MACE-MPA-0 (machine-learned potential) predicts that L12 ZrIr3 (remark: without LO-TO splitting) has a highest zone-center phonon of 192 cm⁻¹.

DFT-LDA gives AlGaO3 (space group R3c) (+2.4% biaxial strain in the (0001) plane) (remark: without LO-TO splitting) a highest zone-center phonon of 688 cm⁻¹.

PET-OMat-S (machine-learned potential) gives Na2PdO6 (space group R-3) (remark: without LO-TO splitting) a highest zone-center phonon of 825 cm⁻¹.

MEAM (force field) predicts that Fe4Co3Ni (space group Im-3m) (remark: without LO-TO splitting) has a highest zone-center phonon of 306 cm⁻¹.

In the lab, unstrained NbP (non-centrosymmetric body-centred tetragonal (NbAs type), I41md) shows a highest zone-centre phonon of 389.2 cm⁻¹ (single crystal, 300 K, polarized micro-Raman). PET-OMAD-S (machine-learned potential) gives NbP (niobium monophosphide) (space group P-6m2) (+1.5% biaxial strain parallel to (0001), zero out-of-plane strain) (remark: without LO-TO splitting) a highest zone-center phonon of 351 cm⁻¹.

PET-OMat-S (machine-learned potential) predicts that Fe2CoPdNi4 (space group Pmmm) (remark: without LO-TO splitting) has a highest zone-center phonon of 264 cm⁻¹.

PET-OMat-S (machine-learned potential) predicts that Fe3In (space group Pm-3m) (in the Pt3In lattice) (remark: without LO-TO splitting) has a highest zone-center phonon of 173 cm⁻¹.

DFT-LDA gives Ag3In (space group P-3m1) (+2.4% biaxial strain parallel to (0001), zero out-of-plane strain) (remark: without LO-TO splitting) a highest zone-center phonon of 175 cm⁻¹.

GGA-PBEsol gives Ti2Si3C5 (space group P3m1) (uniaxially strained by -0.5% along [0001]) (remark: without LO-TO splitting) a highest zone-center phonon of 854 cm⁻¹.

optB86b-vdW predicts that MgScSe2I (space group I-4m2) (at a pressure of 6 GPa) (remark: without LO-TO splitting) has a highest zone-center phonon of 342 cm⁻¹.

r²SCAN gives wurtzite MgSe (space group P63mc) (remark: without LO-TO splitting) a highest zone-center phonon of 295 cm⁻¹.

PET-MAD-S 1.6+D3(BJ) (machine-learned potential) predicts that WMoSSe3 (space group Pmn2_1) (remark: without LO-TO splitting) has a highest zone-center phonon of 410 cm⁻¹.